| compound | symmetry | case | experiment | method | remark | result |
|---|---|---|---|---|---|---|
| Eu₂H₃I | P3̄m1, #164 | - | - | r2SCAN | - | volume 18.5 Å3/atom |
| Al₁₉Mg₃Cu₁₁Te₃₇ | P1, #1 | - | - | r2SCAN | - | mass per unit volume 4.87 g cm⁻³; energy relative to competing phases 9 meV atom⁻¹; cohesive energy E_c 3.37 eV/atom |
| Li-doped (10^17.9 cm⁻³) CuBr alloyed with 35% CuI and grown at 230 °C with an anion share of 1 | - | - | - | VASP (PBEsol with hybrid band edges) | - | log10 of the hole concentration in cm⁻³ 17.86; acceptor energy level 0.207 eV; log10 of the compensating charge density in cm⁻³ 18.08 |
| monoclinic lead phosphate | - | - | - | r2SCAN | - | electron density-of-states effective mass 1.63 m0; minimum directional electron effective mass 0.53 m0; maximum directional electron effective mass 2.08 m0; energy of the next band above the CBM at the same k-point, relative to the CBM 1.01 eV; DOS effective mass m_d* for holes 7.01 m0; effective hole mass m_h* along the direction of smallest mass 1.68 m0 |
| Ni2Pd2Bi3Sb | P-6m2 | - | - | r2SCAN | - | ΔE_f -0.18 eV/atom |
| ZrK₂Br₂Cl₄ | P4/mnc, #128 | - | - | r2SCAN+rVV10 | - | mass per unit volume 3.03 g cm⁻³; energy relative to competing phases 1 meV atom⁻¹; cohesive energy E_c 3.93 eV/atom |
| PbZrMo2S6 | P63/m | (0001) surface | - | r2SCAN | - | VBM depth below vacuum 3.53 eV |
| CdSe2O5 | C2/c | - | - | r2SCAN+U, scaled to measurement | - | Mn²⁺ luminescence energy from r2SCAN+U 1.88 eV |
| SnCaSr | Pnma, #62 | - | volume = 35.12 Å³/atom (diffraction) | r2SCAN | - | volume 35.0 Å3/atom |
| Al₉Sr₅ | R3̄m, #166 | - | volume = 25.47 Å³/atom (diffraction) | r2SCAN | - | volume 25.2 Å3/atom |
| Li2Ba2Ta3O10 | I4/mmm | no spin | - | r2SCAN | - | volume 12.5 Å3/atom |
| Hf₂NiTe₂ | R3m, #160 | - | - | r2SCAN+rVV10 | - | net magnetic moment μ 0.17 μ_B/atom |
| Tm2(CN2)3 | C2/m | - | - | HSE06 | 4f levels left out | theoretical band gap 3.66 eV |
| barium monosilicide | Cmcm, #63 | - | - | r2SCAN+rVV10 | - | incompressibility 37 GPa; modulus of rigidity 21 GPa; Young's modulus 53 GPa |
| Co2NiAl3 | P-3m1 | - | - | r2SCAN | - | maximum magnetic moment on an individual atom 0.84 Bohr magnetons; magnetisation μ_0M 0.27 T; absolute DOS spin polarization at E_F 38 %; energy change from FM to the most stable non-FM ordering 22 meV per magnetic atom |
| ordered Cs₀.₂Rb₀.₈F | I4/m, #87 | - | - | r2SCAN | - | mass per unit volume 4.05 g cm⁻³; energy relative to competing phases 6 meV atom⁻¹; cohesive energy E_c 3.67 eV/atom |